DFT results

r²SCAN+D3 run on K4Si23 (space group Pm-3n) finished: volume = 19.9 Å³ per atom [observed: volume = 20.24 Å³/atom (diffraction)]
r²SCAN0 run on CsSmCdSe3 (space group Cmcm, #63) finished: volume = 32.8 Å³ per atom [observed: volume = 31.66 Å³/atom (153 K, diffraction)]
r²SCAN+rVV10 run on HfPtSn (space group F-43m) finished: formation energy = -1.09 eV per atom
HSE06+D3 run on LiYF4 (space group I41/a) finished: calculated band gap = 10.45 eV [observed: band gap = 10.48 eV]
HSE06+D3 run on NaCl-type SrO finished: highest phonon at Γ with LO-TO splitting = 494 cm⁻¹, LO phonon at Γ = 494 cm⁻¹ [observed: zone-centre LO phonon = 487 cm⁻¹ (approximate, from high-frequency cut-off, second-order Raman)]
MACE-MPA-0 (a learned potential that was trained on PBE), at its own relaxed structure and not DFT's run on NaCl-type CaSe finished: volume = 26.6 Å³ per atom
revTPSS run on D03 Fe3Ga (space group Fm-3m) finished: spin moment of Fe = 2.40 μB [observed: ordered moment = 1.7 μB (for Fe)]
HSE06 hybrid DFT run on Cs2HgSe2 (space group Pbam) finished: formation energy = -1.00 eV per atom